{"compound": "β-tridymite SiO2", "system": "at 4 GPa", "method": "PBE0@PBE", "theoretical smallest valence-to-conduction band gap at the same k-point [eV]": 8.032, "experiment": "SiO2 (P42/mnm) at ambient pressure: optical gap = 8.75 eV (single crystal, 290 K, optical absorption threshold)"}
{"compound": "Cd5ZnS6", "space_group": "R3", "system": "-3% biaxial strain in the (0001) plane", "method": "PBE0@PBE", "theoretical smallest valence-to-conduction band gap at the same k-point [eV]": 2.886}
{"compound": "Sr2ZrTiO6", "space_group": "P4/mmm, tetragonal", "method": "r2SCAN", "theoretical smallest valence-to-conduction band gap at the same k-point [eV]": 2.988}
{"compound": "GeSnS2Se2", "system": "sheet, +1.2% uniaxial strain along a shortest lattice vector", "method": "LDA", "theoretical smallest valence-to-conduction band gap at the same k-point [eV]": 0.572}
{"compound": "In2GaAlP4", "space_group": "Cm, monoclinic", "system": "biaxial ε∥ = -3%, (001) plane", "method": "r2SCAN+D3(BJ)-ATM", "theoretical smallest valence-to-conduction band gap at the same k-point [eV]": 1.552}
{"compound": "CuAlTi2O6", "space_group": "R3, rhombohedral", "system": "biaxial ε∥ = -2.25%, (0001) plane", "method": "PBEsol", "theoretical smallest valence-to-conduction band gap at the same k-point [eV]": 1.065}
{"compound": "CsAsF6", "space_group": "R-3", "system": "on the lattice of RbAsF6", "method": "PBE", "theoretical smallest valence-to-conduction band gap at the same k-point [eV]": 6.186}
{"compound": "Ga2AlP3", "space_group": "I-4m2", "method": "LDA", "theoretical smallest valence-to-conduction band gap at the same k-point [eV]": 1.596}
{"compound": "In5GaAl2N8", "space_group": "Cm, monoclinic", "system": "biaxial ε∥ = -3.6%, (001) plane", "method": "LAK", "theoretical smallest valence-to-conduction band gap at the same k-point [eV]": 1.251}
{"compound": "ordered Cd0.5Zn0.5Br2", "space_group": "P2/m, monoclinic", "system": "in the MgZnBr4 lattice", "method": "LDA", "theoretical smallest valence-to-conduction band gap at the same k-point [eV]": 2.734}
{"compound": "ordered GaSe0.875S0.125", "space_group": "Pm, monoclinic", "method": "rev-vdW-DF2", "theoretical smallest valence-to-conduction band gap at the same k-point [eV]": 0.740}
{"compound": "InAlN2", "space_group": "P3m1", "method": "GW (G0W0 from PBE)", "theoretical smallest valence-to-conduction band gap at the same k-point [eV]": 1.911, "experiment": "Al0.5In0.5N (alloy, wurtzite, P63mc): optical gap = 2.56 eV (film, sputtered on sapphire, degenerate n-type 10^20-10^21 cm-3, Burstein-Moss shifted)"}
{"compound": "BeF2", "space_group": "Fm-3m, cubic", "method": "GW (G0W0 from PBE)", "theoretical smallest valence-to-conduction band gap at the same k-point [eV]": 10.98}
{"compound": "MnSiN2", "space_group": "Pna21, orthorhombic", "method": "PBE0", "theoretical smallest valence-to-conduction band gap at the same k-point [eV]": 5.128, "maximum atom-resolved spin moment [μ_B]": 4.394}
{"compound": "PbMgSeTe", "space_group": "R3m, rhombohedral", "method": "HSE03", "theoretical smallest valence-to-conduction band gap at the same k-point [eV]": 1.304}
{"compound": "Rb2Pd3S4", "space_group": "Fddd", "method": "HSE06", "theoretical smallest valence-to-conduction band gap at the same k-point [eV]": 2.547}